AgCu4U (space group F-43m) / hybrid DFT (HSE06) (remark: not the ground state) / mean density of states in a window of roughly ±0.2 eV centred on EF 1.172 states/eV per atom / spin polarisation near the Fermi level 63.69 % / largest on-site spin moment 2.149 Bohr magnetons
C54 TiGe2 (space group Fddd), +1% biaxial strain in the (010) plane, other dimensions held / mBEEF / mean density of states in a window of roughly ±0.2 eV centred on EF 0.359 states/eV per atom
AuCeOS (space group Cmme) / DFT (r2SCAN) / volume 18.7 A^3/atom
TiTaO4 (space group P21212) / SevenNet-0 (machine-learned potential) / volume 11.4 A^3/atom
BiSbTe2Se2 (space group Cm), at 0.5 GPa / DFT-PBEsol (remark: doubtful: the cell's symmetry or starting geometry may have kept it from a lower structure) / unit-cell parameter a 15.63 angstrom / b 4.227 angstrom / c-axis lattice parameter 5.869 angstrom / crystal density 6.598 g/cc / average nearest-neighbor distance ⟨dNN⟩ 2.718 angstrom / shortest Se–neighbor distance in the first coordination shell 2.618 angstrom
Au2CrPt9 (space group P4/mmm), keeping the CrPt9Cu2 lattice / HISS / mean density of states in a window of roughly ±0.4 eV centred on EF 0.480 states/eV per atom / spin polarisation near the Fermi level -0.06 % / largest on-site spin moment 3.105 Bohr magnetons
BeMn3Te4 (space group P-4m2) / DFT (r2SCAN) (remark: not the ground state) / formation energy from the elements -0.50 eV/atom
NiRu2Sn3 (space group Cmmm), keeping the Fe2NiSn3 lattice / DFT (r2SCAN) / magnetization M 0.24 Bohr magnetons per atom
K2CaMnV2O8 (space group P-3m1) / N12 / largest on-site spin moment 4.366 Bohr magnetons
AgO3Ta (space group Pm-3m) / DFT-PBEsol / elastic stiffness constant C44 57.87 GPa / VRH Poisson's ratio 0.318 / longitudinal sound velocity vl (polycrystalline) 6.159 km s⁻¹ / aggregate shear-wave velocity VS 3.179 km s⁻¹ / Debye characteristic temperature from elastic data 458.6 K
Co2GeMn (space group Fm-3m), (001) plane strained biaxially by +1.6% / PBEsol+SOC / magnetization M 1.25 Bohr magnetons per atom [measured: Co2GeMn (Fm-3m): net moment = 1.25 μB/atom (at 5 K, by SQUID magnetometry, on a polycrystal)]
Au3Ba2Ge (space group Imm2) / DFT-PBEsol / formation energy from the elements -0.66 eV/atom
AlOZr2 (space group P63/mmc), keeping the Ti2AlO lattice / DFT-PBEsol / bulk modulus 332 GPa
Co3Fe2Zn (space group P-3m1) / MACE-MPA-0 (machine-learned potential) / volume 11.8 A^3/atom
BiTe2 (space group C2/m) / DFT (r2SCAN) / formation energy from the elements -0.16 eV/atom
BiFe2O (space group I41/amd) / SOGGA11 (remark: doubtful: it includes the strain energy of another functional's geometry) / formation energy from the elements -0.19 eV/atom
1T-NbS2 / r2SCAN+D3(BJ) / volume 19.3 A^3/atom
Ni2SeTeY7 (space group Imm2), +0.5% [001] uniaxial strain / MACE-MPA-0 (machine-learned potential) / volume 25.7 A^3/atom
AlBa3FO4 (space group I4/mcm) / SevenNet-l3i5 (machine-learned potential) / elastic stiffness constant C44 40.08 GPa / VRH Poisson's ratio 0.299 / longitudinal sound velocity vl (polycrystalline) 4.718 km s⁻¹ / aggregate shear-wave velocity VS 2.525 km s⁻¹ / Debye characteristic temperature from elastic data 324.1 K
Mg2PbHg4Se7 (space group R3m) / DFT (r2SCAN) / theoretical lowest direct bandgap 0.212 eV
FeKO3 (space group Pm-3m), ↑↑↓ spin order / PBEsol+SOC / mean density of states in a window of roughly ±0.4 eV centred on EF 0.612 states/eV per atom / largest on-site spin moment 2.402 Bohr magnetons / maximum on-site orbital magnetic moment (absolute value) 0.004 Bohr magnetons / energy difference E − E(ferromagnetic start) 151.3 meV per Fe atom
BeBr6GeKNa (space group R3) / PET-MAD-S 1.6+D3(BJ) (machine-learned potential) / bulk modulus 14 GPa
ZrCu6Al (space group P4/mmm), on the lattice of ZrPt6Al / MGGAC / theoretical band gap 0.00 eV
Fe5SiSn2 (space group Cmmm) / hybrid DFT (HSE06) (remark: not the ground state; doubtful: it includes the strain energy of another functional's geometry) / formation energy from the elements 0.47 eV/atom
Ni3CuO (space group Pm-3m) / BEEF-vdW / formation energy from the elements -0.12 eV/atom
Al4Fe3Ru (space group P4/mmm) / DFT-PBEsol / elastic stiffness constant C13 151.4 GPa / elastic stiffness constant C33 293.0 GPa / elastic stiffness constant C44 143.5 GPa / largest on-site spin moment 0.785 Bohr magnetons / VRH Poisson's ratio 0.262 / longitudinal sound velocity vl (polycrystalline) 7.171 km s⁻¹
ordered Cs0.5K0.5GeH3 (space group Pm) / PET-OMat-S (machine-learned potential) / lowest zone-center optical phonon frequency (negative if imaginary) 48.98 1/cm
Pt2Se3 (space group R-3m), (0001) plane strained biaxially by -3% / GFN1-xTB (tight binding) / mean density of states in a window of roughly ±0.2 eV centred on EF 0.294 states/eV per atom
PbS (space group Cmcm), under an applied pressure of 6 GPa / rev-vdW-DF2 / volume 23.3 A^3/atom [measured: PbS (Fm-3m) at ambient pressure: volume = 25.98 Å³/atom (200 K, diffraction)]
CrPd2 (space group P21/m) / rMS-RPBEl / theoretical band gap 0.00 eV
Zr5Se8Te2 (space group P3m1), -3% biaxial strain in the (0001) plane / DFT (LDA) / theoretical band gap 0.00 eV
CaTiN2 (space group P3m1) / rVV10 (remark: doubtful) / me* 2.34 m_e